r²SCAN run on ScZrCo2 [Fm-3m] finished: calculated band gap = 0.00 eV
GGA-PBEsol run on Ba8Zn3HgO12 [#1] finished: calculated band gap = 2.12 eV
HSE run on Hf2CrB6 [#191], (10-10)-oriented surface, film thickness 4.6 Å finished: calculated band gap = 0.00 eV
HSE run on Ti2TaCrN3 [C2/m] finished: calculated band gap = 0.00 eV
DFT-LDA run on Y3AsS2 [#164], (11-20)-oriented surface, film thickness 7.9 Å finished: calculated band gap = 0.00 eV
r2SCAN+SOC run on Mg6PtAg2 [#164], (10-10)-oriented surface, film thickness 8.1 Å finished: calculated band gap = 0.00 eV
DFT-LDA run on ZrTaNb9 [Cm] finished: calculated band gap = 0.00 eV
HSE12 run on TbTaO4 [C2/c], (010) surface, 10.9 Å film (remark: doubtful) finished: calculated band gap = 5.52 eV; vs experiment: bulk TbTaO4 (C2/c): band gap = 4.0 eV (optical transmittance)
GGA-PBEsol run on W5Ir4Ni [#123], (110)-oriented surface, film thickness 5.8 Å finished: calculated band gap = 0.00 eV
HSE run on Ti2NbCN2 [#139] finished: calculated band gap = 0.00 eV
r²SCAN run on Sc4AsSe3 [#65] finished: calculated band gap = 0.00 eV
HSE run on ScZrN2 [#123], (110)-oriented surface, film thickness 4.5 Å finished: calculated band gap = 0.00 eV
HSE run on Nb8Rh [#139], (110)-oriented surface, film thickness 6.8 Å finished: calculated band gap = 0.00 eV
vdW-DF3-opt1 run on CsCaBr3 [Cmcm], (100) surface, 6.4 Å film finished: calculated band gap = 3.04 eV
r²SCAN run on Ca2Hg2Zn3S7 [#8] finished: calculated band gap = 1.76 eV
HSEsol run on HfV2Ga4 [#139] finished: calculated band gap = 0.00 eV; vs experiment: band gap = 0 eV (a metal, no gap)
PBEsol+DMFT run on Fe4Co3, (001) surface slab, slab thickness ca. 10 Å, Miller indices {100} in the underlying cubic lattice, Ru substitution at the outermost Fe positions finished: calculated band gap = 0.00 eV
MS1 run on InGaAl3As5 [#8], (010)-oriented surface, film thickness 8.1 Å finished: calculated band gap = 1.45 eV
r²SCAN run on ZrCo2P2 [#164], (11-20)-oriented surface, film thickness 7.3 Å finished: calculated band gap = 0.00 eV
HISS run on MgIr8, (110) surface slab, slab thickness ca. 12 Å, Miller indices {100} in the underlying cubic lattice, Pt substitution at the outermost Ir positions finished: calculated band gap = 0.00 eV
HSE run on HfRhAs [#189], (10-10)-oriented surface, film thickness 22.9 Å finished: calculated band gap = 0.00 eV
B3LYP run on SrTiO3 [Amm2] finished: calculated band gap = 3.69 eV; vs experiment: SrTiO3 (Pm-3m): band gap = 3.2 eV (bulk)
GGA-PBEsol run on Fe2O3 [R-3c], (10-11) surface, 7.8 Å film finished: calculated band gap = 0.00 eV; vs experiment: bulk Fe2O3 (phase not stated): band gap = 2.2 eV (bulk)
GGA-PBEsol run on Ti5AlPb2 [#140], (101)-oriented surface, film thickness 9.3 Å finished: calculated band gap = 0.00 eV